[PBEsol] In (Im-3m, #229): crystallographic density D_x = 7.394 g cm⁻³, average nearest-neighbor distance = 3.224 Å, cell length a = 3.722 Å, In-site bond length averaged over the 8 nearest neighbours = 3.224 Å [measured: In (A6, I4/mmm): density = 7.31 g/cm³ (298 K)]
[LDA] Ni6Si2Ge (P-6), at 10 GPa: V/N = 10 Å³ per atom
[PBEsol+U] KRbCr2O3 (R-3m), at 3 GPa: magnetization M = 1.1 μB per atom
[revTPSS] Al2Cu (I4/mcm, #140), external pressure of 9 GPa: N(E) within ~0.2 eV of E_F = 0.324 states/eV per atom
[WC] CrTaN2 (P4/mmm, #123), opposite spins on successive (100) layers: N(E) within ~0.4 eV of E_F = 0.560 states/eV per atom, largest local magnetic moment (spin contribution) = 2.218 Bohr magnetons
[PBEsol] Mg2ZnO3 (P-3m1, #164), +3% biaxial strain parallel to (0001), zero out-of-plane strain: minimum optical phonon frequency ω_min at the Γ point (imaginary modes negative) = 116.2 cm⁻¹, average electronic part of the relative permittivity = 3.856, long-wavelength refractive index n_∞ averaged over polarisation directions = 1.964, optical birefringence (extraordinary minus ordinary) = -0.036
[PBEsol] Pd: V/N = 15 Å³ per atom [measured: volume = 14.71 Å³/atom (diffraction)]
[PBE] wurtzite CdSe (P63mc, #186): V/N = 30 Å³ per atom [measured: volume = 28.05 Å³/atom (diffraction)]
[PBE] EuSrSeTe (R3m, #160), -4.5% uniaxial strain parallel to [0001]: Fermi-surface average of v_F = 1.264 10⁵ m/s, largest local magnetic moment (spin contribution) = 6.609 Bohr magnetons, ΔE vs. the undeformed cell = 10.03 meV/atom, uniaxial stress (+ tensile, − compressive) = -2.008 GPa
[AM05] Si8CGe7 (C2, #5), +0.75% (001) biaxial strain (remark: doubtful: the gap is so narrow that the bands may be inverted): electron effective mass m* = 0.28 m_0
[PBEsol] Ga4AlN5 (I-4m2), -1.5% biaxial strain in the (100) plane: electron effective mass m* = 0.19 m_0
[PBEsol] Ga2AlAs3 (Imm2, #44): electron effective mass m* = 0.06 m_0
[MACE-MPA-0 (machine-learned potential)] PbS2O5 (P21/c) (remark: doubtful: it relaxed to a cell whose proportions differ from the given one's by over 8%): formation energy = -1.4 eV/atom
[r²SCAN] RuRh (R-3m, #166), -2.25% biaxial strain parallel to (11-20), zero out-of-plane strain: average nearest-neighbor distance = 2.630 Å, min. Ru–1NN distance = 2.630 Å, longest center-to-vertex distance in the Ru coordination polyhedron = 2.675 Å
[rev-vdW-DF2] WTiMo2Te8 (Pmm2, #25): N(E) within ~0.4 eV of E_F = 0.445 states/eV per atom
[PBE] ZrB2 (P6/mmm, #191), at the lattice parameters of AlB2: average nearest-neighbor distance = 1.956 Å, Zr-site bond length averaged over the 12 nearest neighbours = 2.392 Å
[PBE] GeTaCSn (Pmm2): V/N = 20 Å³ per atom
[EAM (force field)] PtCuAl4 (P4/mmm) (remark: without LO-TO splitting): maximum zone-center phonon frequency (no LO-TO splitting) = 331 cm⁻¹
[PBE] TbCoGa5 (P4/mmm, #123), +3.6% biaxial strain parallel to (100), zero out-of-plane strain: theoretical band-gap energy = 0.0 eV
[r²SCAN] VSe2 (P-3m1, #164): N(E) within ~0.4 eV of E_F = 0.499 states/eV per atom, largest local magnetic moment (spin contribution) = 1.116 Bohr magnetons
[MACE-MPA-0+D3(BJ) (machine-learned potential)] Mg2Zn4Se3Te3 (P3m1, #156): modulus of rigidity (Hill average) = 17.12 GPa, Young's modulus E in the Hill approximation = 46.01 GPa, elastic stiffness c11 = 74.24 GPa, elastic stiffness c12 = 40.47 GPa, elastic stiffness c13 = 30.10 GPa, elastic stiffness c33 = 91.01 GPa
[PBEsol] VNiSi4 (R-3m, #166), at the lattice parameters of TiNiSi4: N(E) within ~0.2 eV of E_F = 0.549 states/eV per atom
[r²SCAN] Pb2HfSnO6 (Pmm2): hole effective mass (harmonic mean over directions) = 0.937 m_0
[PET-MAD-S 1.6 (machine-learned potential)] wurtzite InSb (P63mc, #186) (remark: without LO-TO splitting): maximum zone-center phonon frequency (no LO-TO splitting) = 176 cm⁻¹ [measured: InSb (zincblende, F-43m): highest zone-centre phonon = 179.6 cm⁻¹ (300 K, polarized micro-Raman)]